With MACE-MPA-0 (machine-learned potential), we obtain for PtPd2NiGe2 (#115) an atomic volume of 15 A^3/atom. With GGA-PBEsol, we obtain for SnSiO4 (Cmmm) (+2% biaxial strain in the (001) plane) a unit-cell edge length a of 6.401 Å, a b of 6.566 Å, a lattice parameter c of 2.920 Å, a volumetric mass density of 5.705 g/cc, a mean nearest-neighbour distance of 1.857 Å and a min. Si–1NN distance of 1.800 Å. With PET-OMat-S (machine-learned potential), we obtain for MnFe2Ni9 (#123) a G_Hill of 93.89 GPa, a Hill Young's modulus EH of 237.4 GPa, a C11 of 241.7 GPa, a C12 of 129.6 GPa, a C13 of 131.4 GPa and a C33 of 241.8 GPa. Calculations on ordered GaTe0.75S0.25 (#65) with GGA-PBE yield a heat of formation of -0.3 eV per atom. Calculations on Co2NBr (#156) with MS2 (remark: doubtful: it includes the strain energy of another functional's geometry) yield a heat of formation of 0.3 eV per atom. With LDA, we obtain for GeSn5 (P3m1) (remark: doubtful) a density of electronic states g(E) within roughly 0.2 eV on either side of the Fermi level of 0.099 states/eV per atom. With GGA-PBE, we obtain for ordered Sc0.6In0.2Al0.2N (#160) (remark: without LO-TO splitting) a highest phonon wavenumber at q = 0 (without LO–TO splitting) of 665 cm⁻¹. With GGA-PBE, we obtain for InBSb2 (#156) an atomic volume of 27 A^3/atom. As measured, CdS (F-43m) has a volume of 24.81 Å³/atom (diffraction). With GGA-PBEsol, we obtain for hawleyite (CdS) an atomic volume of 25 A^3/atom. Calculations on CuIn4 (#12) (at p = 3 GPa) with PET-MAD-S 1.6 (machine-learned potential) yield an atomic volume of 21 A^3/atom. Calculations on Ba2FeVO6 (#25) (-4.5% biaxial (100) strain at constant perpendicular cell length) with PET-OMat-S (machine-learned potential) yield an elastic strain energy of 45.86 meV per atom and a mean in-plane stress σ∥ (positive = tensile) of -13.95 GPa. With GGA-PBE, we obtain for La3Ni4Si4 (Immm) (-1% biaxial strain in the (001) plane) a density of electronic states g(E) within roughly 0.4 eV on either side of the Fermi level of 0.785 states/eV per atom.